crystal	symmetry	system	functional	remark	result	measured
InSb-I	-	+3.6% [110] uniaxial strain	DFT (r2SCAN)	without LO-TO splitting	maximum zone-center phonon frequency (no LO-TO splitting) 173 cm^-1	unstrained InSb (F-43m): highest zone-centre phonon = 179.5 cm⁻¹ (300 K, THz-TDS and far-FTIR reflectivity)
Ga<sub>2</sub>TaTi<sub>3</sub>N<sub>2</sub>	#156	-	DFT (PBEsol)	-	average volume per atom 12.9 Å³ per atom	-